Simulation summary

C16 Al2Cu by GGA-PBEsol → density of states within about 0.2 eV of the Fermi level 0.347 states/eV per atom
(001)-oriented MnSe2 surface (Pa-3), t_film = 11.6 Å by r2SCAN meta-GGA (remark: not the ground state) → magnetic moment 1.0 μB/atom
ferroelectric LiTaO3 by GGA-PBE → volume 11 Å³/atom [measured: volume 10.56 Å³/atom (diffraction)]
BiInSe2Te (R3m), freestanding sheet, 2 monolayers by PBE+D3(BJ) (remark: doubtful) → electron affinity 4.8 eV
(110)-oriented rock-salt SrTe surface, t_film = 9.4 Å by GGA-PBEsol → ionization potential 4.3 eV
(10-10)-oriented VSe surface (P63/mmc), t_film = 12.7 Å by SevenNet-l3i5 (machine-learned potential) → surface energy 0.5 J/m2
ZnTe by GGA-PBE → lattice constant a 6.180 Å, density 5.430 g/cm³, mean distance to the nearest neighbour 2.676 Å, shortest distance between two atoms 2.676 Å [measured: a = 6.13 Å (zincblende, 300 K), density 5.641 g/cm³ (sphalerite type, 298 K, X-ray diffraction)]
(11-20)-oriented B3PAsSb surface (P3m1), t_film = 3.4 Å by WC (remark: doubtful: it includes the strain energy of another functional's geometry) → surface energy 1.1 J/m2
CuGa2SiN4 (P-6m2), neutral silicon vacancy (V_Si), 32-atom cell, chemical potentials of the pure elements by TPSS (remark: doubtful: it includes the strain energy of another functional's geometry) → formation energy 7.9 eV
GeBiSbSe4 (R3m), sheet, 1 layer by DFT-LDA (remark: doubtful: the gap is so narrow that the bands may be crossed or inverted) → calculated band gap 0.1 eV
NaLi6Sc (R-3m) by DFT-LDA → density of states within about 0.4 eV of the Fermi level 0.815 states/eV per atom
(11-20)-oriented CuPt-ordered Ga0.5Al0.5As surface, t_film = 8.1 Å by PBE+D3(BJ) → electron affinity 4.0 eV